DFT results

## ZrSHCl in R3m, No. 160, under uniaxial strain of +1.2% in the [1-100] direction
PET-OMat-S+D3(BJ) (machine-learned potential) results
energy relative to the unstrained cell: 1.112 meV/atom
uniaxial stress, positive in tension: 1.817 GPa

## TiSeTe in P-3m1, No. 164, at the lattice parameters of HfSeTe
rVV10 results
calculated band gap: 0.00 eV

## discandium trisulfide in R-3c, No. 167, ε_biax = +1.6% in the (11-20) plane, all other strains zero
HSE06 results
calculated smallest direct gap: 2.829 eV
experiment: unstrained Sc2S3 (Fddd): band gap = 2.8 eV

## ZrPt6Al in P4/mmm, No. 123
HSE06 results
calculated band gap: 0.00 eV

## TiRhAu in C2/c, No. 15
vdW-DF-C09 results
remark: doubtful: it includes the strain energy of another functional's geometry
energy of formation: -0.55 eV per atom

## SrZn2AlSi in I4mm, No. 107
r2SCAN results
resistivity from phonons at 300 K (in the basal plane): 12.40 μΩ cm
resistivity from phonons at 300 K (along c): 32.20 μΩ cm
electron-phonon coupling constant λ: 0.290
electrons' mean free path at 300 K: 13.84 nm

## Ni2Ga2Si in P-3m1, No. 164
PET-OMat-S (machine-learned potential) results
lowest optical phonon at the zone centre (negative if imaginary): 134.8 cm⁻¹

## Ga6P3SbAs2 in Cm, No. 8
LDA results
remark: doubtful: the gap is so narrow that the bands may be inverted
hole mass (harmonic mean over directions): 0.126 m_e

## SrFe2PAs in I4mm, No. 107
PET-OMAD-S (machine-learned potential) results
bulk modulus: 80 GPa

## V2MoIr in P4/mmm, No. 123
MACE-MPA-0 (machine-learned potential) results
energy of formation: -0.34 eV per atom

## K2ScH5 in P4/mmm
HSE06 results
calculated band gap: 3.65 eV

## Mg3Pt3Ge in R-3m, No. 166
mBEEF results
energy of formation: -0.74 eV per atom

## Mo6PtRh in Pm-3
PET-OMAD-S (machine-learned potential) results
lowest optical phonon at the zone centre (negative if imaginary): 95.41 cm⁻¹

## BaSrCa3Te5 in Cm, No. 8
r2SCAN results
volume: 35.8 Å³ per atom

## Ba2Ga3Si in P-6m2
PET-OMAD-S (machine-learned potential) results
remark: without LO-TO splitting
top optical phonon: 316 cm⁻¹

## ilmenite-type zinc metagermanate in R-3, No. 148, under biaxial strain of +1.5% in the (11-20) plane
RS-DDH results
calculated band gap: 4.94 eV

## scandium oxide bromide in Imma, No. 74
rVV10 results
energy of formation: -2.88 eV per atom

## LiTi2C in R3m
rMS-RPBEl results
energy of formation: -0.37 eV per atom

## ordered Sc0.75In0.25N in I4/mmm, No. 139
DD-RSH-CAM results
calculated band gap: 1.71 eV

## Ti2InC in P63/mmc
r2SCAN-L results
volume: 15.1 Å³ per atom

## GeCrTe3 in R-3
rVV10 results
remark: without LO-TO splitting
top optical phonon: 266 cm⁻¹
experiment: highest zone-centre phonon = 297.4 cm⁻¹ (layered rhombohedral R-3, single crystal, 8 K, polarized Raman)

## ScNbMn2 in P4/mmm
r2SCAN results
volume: 17.6 Å³ per atom

## W2MoS4Se2 in P-6m2, No. 187
rVV10 results
volume: 20.0 Å³ per atom

## Ga2AlN3 in C2221, No. 20
LDA results
energy of formation: -1.12 eV per atom